With PBEsol, we obtain for Mg$_4$SnGeSi$_2$N$_8$ in P1 (uniaxially strained by -1% along [001]) an average electron effective mass of 0.29 m_0.
Calculations on alpha-quartz silicon(IV) oxide in P3$_2$21 with PBE yield an isotropic shear modulus μ (Hill approximation) of 44.05 GPa, an E$_{VRH}$ of 94.50 GPa, a second-order elastic constant C$_{11}$ of 83.50 GPa, a second-order elastic constant C$_{12}$ of 6.17 GPa and a second-order elastic constant C$_{13}$ of 13.79 GPa. In the lab, SiO2 (P3221) shows a shear modulus of 45.6 GPa (quartz, isotropic polycrystalline average), a Young's modulus of 95.6 GPa (single crystal, Hill average of measured single-crystal constants), a C11 of 86.74 GPa (α-quartz, 298 K, constant electric field), a C12 of 7.1 GPa (α-quartz, single crystal, 298 K, constant electric field, average of literature values) and a C13 of 11.9 GPa (α quartz, single crystal).
Calculations on δ-titanium(II) hydride (at 3 GPa) with PBE yield a V/N of 7.1 Å³/atom. Measurements on TiH2 (Fm-3m) at ambient pressure find a volume of 7.25 Å³/atom (diffraction).
With PBE, we obtain for EuGa$_3$Al in I4mm (uniaxially strained by +2.4% along [001]) a mean transverse normal strain of -0.731 %.
Calculations on BiInSb$_2$Te$_6$ in R3m with LDA yield an E$_f$ of -0.18 eV per atom.
With PBE, we obtain for titanium(IV) oxide (TiO$_2$) in P3$_1$21 (uniaxially strained by -1% along [0001]) a calculated minimum direct band gap of 3.461 eV. Experimentally, unstrained TiO2 (anatase, I41/amd) has a smallest direct gap of 3.5 eV.
Calculations on TaV$_2$N$_3$ in P$\bar{6}$m2 with MACE-MPA-0 (machine-learned potential) yield an E$_f$ of -0.96 eV per atom.
Calculations on ordered Mg$_{0.5}$Cd$_{0.5}$S in R$\bar{3}$m with PBE yield a static ε$_r$ of 25.1.
Calculations on Sc$_2$B$_3$N$_5$ in R3m with rSCAN yield a calculated band gap E$_g$ of 2.01 eV.
With PBEsol, we obtain for PtPdNi$_2$Si$_4$ in Pm ((001) in-plane biaxial strain of -0.8%) a V/N of 13.2 Å³/atom.
With PBE+D3(BJ), we obtain for NbMoS$_4$ in P$\bar{6}$m2 a ρ$_{calc}$ of 4.900 g/cm³, a mean nearest-neighbor separation of 2.432 Å, a unit-cell parameter a of 3.223 Å, a c lattice constant of 11.94 Å and a mean bond length between the Nb site and its 6 nearest neighbours of 2.449 Å.
With MACE-MPA-0 (machine-learned potential), we obtain for In$_3$N$_2$Sb in Imm2 an E$_f$ of 0.14 eV per atom.
With CHGNet 0.3.0 (machine-learned potential), we obtain for AgCrSe2 in R3m (+0.5% biaxial strain in the (0001) plane) (remark: without LO-TO splitting) an ω$_{max}$(Γ) of 210 1/cm. In experiments on unstrained AgCrSe2 (R3m), the highest zone-centre phonon is 263.7 cm⁻¹ (single crystal, in the basal plane, 14 K, infrared reflectivity).
Calculations on barium nickel tetrafluoride (BaNiF$_4$) in Cmc2$_1$ (uniaxially strained by +0.75% along [100]) with PBEsol (remark: doubtful) yield an average electron effective mass of 1.66 m_0.
With PBE, we obtain for CoPd$_6$Si in P4/mmm a mean density of states in a window of roughly ±0.4 eV centred on E$_F$ of 1.003 states/eV per atom and a highest spin magnetic moment among all atomic sites of 2.118 Bohr magnetons.
Calculations on cubic tin monophosphide (uniaxially strained by +1.5% along [001]) with PBE+D3(BJ) (remark: without LO-TO splitting) yield an ω$_{max}$(Γ) of 147 1/cm.
With rev-vdW-DF2, we obtain for TiMoS$_3$Se in P3m1 ((0001) in-plane biaxial strain of +0.75%) a mean density of states in a window of roughly ±0.4 eV centred on E$_F$ of 0.289 states/eV per atom, a strain-induced change in total energy of 1.287 meV atom⁻¹ and a mean in-plane stress σ$_∥$ (positive = tensile) of 1.619 GPa.
Calculations on Ti$_3$Ta$_3$Ru$_4$Cu$_2$ in P$\bar{3}$m1 ((0001) in-plane biaxial strain of -1.2%) with r2SCAN yield a V/N of 14.7 Å³/atom.
Calculations on Ga$_3$V$_3$N$_8$ in P$\bar{6}$ (uniaxially strained by +0.8% along [11$\bar{2}$0]) with r2SCAN yield a V/N of 12.9 Å³/atom.
Calculations on ScTaAl$_2$ in Pmn2$_1$ ((001) in-plane biaxial strain of +1%) with PBE yield a mean density of states in a window of roughly ±0.2 eV centred on E$_F$ of 0.621 states/eV per atom.
With PBE+D4, we obtain for In2NP in Pmc21 a Debye temperature (elastic) of 309.5 K.
Calculations on CuAl$_5$ in P$\bar{3}$m1 (uniaxially strained by -3% along [0001]) with LDA yield a mean density of states in a window of roughly ±0.4 eV centred on E$_F$ of 0.353 states/eV per atom.
With PET-OMAD-S (machine-learned potential), we obtain for ordered In$_{0.5}$Ga$_{0.5}$N in P$\bar{4}$m2 (remark: without LO-TO splitting) an ω$_{max}$(Γ) of 607 1/cm.
Calculations on CsInSe in Cmcm with r2SCAN yield an E$_f$ of -0.59 eV per atom.